## CdMgTe2 (space group P-4m2)
PBE results
cell volume per atom: 36 Å3/atom

## TiHfSiGe (space group Pm)
r²SCAN results
cell volume per atom: 16 Å3/atom

## B1 SrS
PBE results
cell volume per atom: 28 Å3/atom
measured: volume 27.26 Å³/atom (diffraction)

## Ga3Al3P2As4 (space group P-4m2), SL with (m, n) = (1, 1)
MACE-MPA-0 (machine-learned potential) results
cell volume per atom: 23 Å3/atom

## Cu2Ni2RhCo (space group Pmm2), SL with (m, n) = (2, 2)
PBEsol results
cell volume per atom: 11 Å3/atom

## Si3GeSn2 (space group Cm)
MACE-MPA-0 (machine-learned potential) results
cell volume per atom: 25 Å3/atom

## BiLi2Ag (space group Fm-3m)
r²SCAN+D3(BJ) results
remark: doubtful: the cell's symmetry or starting geometry may have kept it from a lower structure
cell volume per atom: 18 Å3/atom
measured: BiLi2Ag (F-43m): volume 19.10 Å³/atom (diffraction)

## PtCu (space group P4/nmm), SL with (m, n) = (2, 2)
PET-MAD-S 1.6 (machine-learned potential) results
cell volume per atom: 14 Å3/atom

## InScY (space group P3m1), SL with (m, n) = (4, 4)
SevenNet-0 (machine-learned potential) results
cell volume per atom: 26 Å3/atom

## SiGeO4 (space group F-43m)
PBEsol results
cell volume per atom: 19 Å3/atom

## AlGa2InP4 (space group Pm)
GFN1-xTB (tight binding) results
cell volume per atom: 23 Å3/atom

## TiZrSr2O6 (space group P4/mmm), SL with (m, n) = (1, 1)
rigid-ion Morse (force field) results
cell volume per atom: 13 Å3/atom

## VWTaTiC2 (space group Pm), SL with (m, n) = (2, 2)
optB88-vdW results
cell volume per atom: 13 Å3/atom

## Ni6MoSn (space group Pmm2), SL with (m, n) = (1, 1)
r²SCAN results
cell volume per atom: 12 Å3/atom

## Tl2TeCl6 (space group Fm-3m)
PET-OMat-S (machine-learned potential) results
cell volume per atom: 31 Å3/atom
measured: volume 28.68 Å³/atom (diffraction)

## Cd2AsCl (space group P3m1)
PET-MAD-S 1.6 (machine-learned potential) results
cell volume per atom: 29 Å3/atom